When HfSnO4 [Cmmm] is calculated with PBEsol+U, the volume is 12.3 Å³/atom.
As measured, RuB2 (Pmmn) has a volume of 8.97 Å³/atom (diffraction). We ran r²SCAN on RuB2 [Pmmn] and found that its volume is 9.0 Å³/atom.
In experiments on CdHgO2 (C2/m), the volume is 15.04 Å³/atom (diffraction). We ran r²SCAN on CdHgO2 [R-3m] and found that its volume is 16.6 Å³/atom.
When SrTiSn2O6 [P4mm] is calculated with r²SCAN, the volume is 12.9 Å³/atom.